Within HSE, β-molybdenum disilicide [P6222] is found to have a calculated band gap of 0.55 eV. MnPt2Se6 [C2/m] (spins ferromagnetic) was studied in r²SCAN+rVV10, where its magnetization M equals 0.33 Bohr magnetons per atom. MnCoNi14 [Amm2] was studied in r²SCAN, where its atomic volume equals 10.7 A^3/atom. ScMnNi4 [F-43m] was studied in r²SCAN, where its a equals 6.735 Å, its ρ equals 7.278 g/cm^3 and its mean nearest-neighbour (NN) spacing equals 2.511 Å. Nb2Ni [Fmmm] was studied in HISS, where its bulk modulus B_0 equals 203 GPa. Within GGA-PBEsol, PdNi6Au3Sn2 [P-3m1] is found to have an atomic volume of 13.8 A^3/atom. Within HSE06+D3, C4H2N4S4 [C2/c] (at 3 GPa) is found to have an atomic volume of 12.6 A^3/atom. Experiment gives C4H2N4S4 (C2/c) at ambient pressure a volume of 15.05 Å³/atom (291 K, diffraction). Within r²SCAN, LiAl2B6 [P6/mmm] is found to have an atomic volume of 8.3 A^3/atom. Within rSCAN, RhGa2 [Fm-3m] is found to have a calculated band gap of 0.00 eV. Al3AsS3 [Cm] was studied in LDA, where its electron effective mass equals 0.40 m_e. Within HSE, CrAl3 [I4/mmm] (+1% uniaxial strain along [001]) (remark: not the ground state) is found to have a density of states N(E) averaged over approximately E_F ± 0.2 eV of 0.232 states/eV per atom, a degree of spin polarisation around E_F of -26.81 % and a largest atomic spin magnetic moment of 3.145 Bohr magnetons. NbW3Se7Te [P3m1] was studied in OFR2, where its calculated band gap equals 0.00 eV. Within PET-OMat-S (machine-learned potential), EuHg [Pm-3m] (started as Pnma) is found to have a formation enthalpy of -0.58 eV/atom. La6FeCoSn2 [I4mm] (-3% uniaxial strain along [100], other dimensions held) was studied in SevenNet-l3i5 (machine-learned potential) (remark: doubtful), where its E(ε) − E(0) equals 6.429 meV/atom and its uniaxial stress σ (positive in tension) equals -2.248 GPa. Within GGA-PBEsol, ordered Hg0.5Zn0.5S [P63mc] (on the lattice of HgZnSe2) is found to have a G_Hill of 21.57 GPa, a Young's modulus (Voigt–Reuss–Hill average) of 52.94 GPa, an elastic stiffness constant C11 of 58.91 GPa, an elastic stiffness constant C12 of 20.89 GPa, an elastic stiffness constant C13 of 13.41 GPa and an elastic stiffness constant C33 of 78.30 GPa. Y3SiC [Pm-3m] was studied in HSE, where its calculated band gap equals 0.00 eV. Within r²SCAN, nickel titanate [R-3] (R-3 order with 62% unlike pairs) (remark: not the ground state) is found to have a ρ of 5.035 g/cm^3, a mean nearest-neighbour (NN) spacing of 1.888 Å, an a of 5.045 Å and a unit-cell edge length c of 27.76 Å. In experiments on NiTiO3 (hexagonal, R-3), the density is 5 g/cm³ (298 K). wolframite-type MgWO4 [P2/c] (-1% uniaxial strain along [010]) was studied in r²SCAN, where its atomic volume equals 10.9 A^3/atom. When unstrained MgWO4 (P2/c) is measured, the volume is 10.98 Å³/atom (diffraction). Within GGA-PBEsol, PbSnSeTe [P4mm] (-3% uniaxial strain along [001]) is found to have an atomic volume of 29.2 A^3/atom. In6AsP5 [P31m] (+4.5% shear strain between [11-20] and [1-100]) was studied in HSE, where its calculated band gap equals 1.14 eV. Within GGA-PBEsol, CdTi2Mo [P4/mmm] is found to have a Debye temperature Θ_D from the average sound velocity of 308.4 K. Within AM05, ScAuAl [P-62c] (+1.6% biaxial strain in the (10-10) plane) is found to have a density of states N(E) averaged over approximately E_F ± 0.4 eV of 0.486 states/eV per atom. Co4Pd3Ni3 [P3m1] was studied in GGA-PBEsol, where its density of states N(E) averaged over approximately E_F ± 0.2 eV equals 1.147 states/eV per atom, its degree of spin polarisation around E_F equals -67.72 % and its largest atomic spin magnetic moment equals 1.883 Bohr magnetons. Cs2LiCoF6 [P-3m1] was studied in PBE0-1/3, where its atomic volume equals 17.3 A^3/atom. TiAgF6 [P-1] was studied in r²SCAN (remark: doubtful), where its b-axis length equals 5.132 Å. Experiment gives it a = 5.16, b = 5.161, c = 5.675 Å (powder, on the paper's own axes). Within r²SCAN+SOC, SnHg3S4 [P-43m] (-1% biaxial strain in the (001) plane) is found to have an electron effective mass of 0.30 m_e. Within GGA-PBEsol, strontium metatantalate [P4/mmm] is found to have a formation enthalpy of -3.10 eV/atom. Within MS-PBEl, BaBiF6 [C2/m] is found to have a density of states N(E) averaged over approximately E_F ± 0.2 eV of 0.448 states/eV per atom. Within MACE-MPA-0 (machine-learned potential), AgNi2VS4 [P-42m] (+1% biaxial strain in the (001) plane) is found to have an atomic volume of 21.3 A^3/atom. NbRu4Mo5 [P4/mmm] was studied in GGA-PBEsol, where its density of states N(E) averaged over approximately E_F ± 0.2 eV equals 1.263 states/eV per atom. VAu2 [Cmcm] (-1.5% biaxial strain in the (001) plane) was studied in GGA-PBEsol, where its density of states N(E) averaged over approximately E_F ± 0.4 eV equals 0.927 states/eV per atom, its largest atomic spin magnetic moment equals 1.793 Bohr magnetons, its E(ε) − E(0) equals 7.846 meV/atom and its mean biaxial stress (tension positive) equals -6.058 GPa. BaMn2F6 [P-31m] (on the lattice of SrMn2F6) was studied in HSE, where its magnetization M equals 1.11 Bohr magnetons per atom.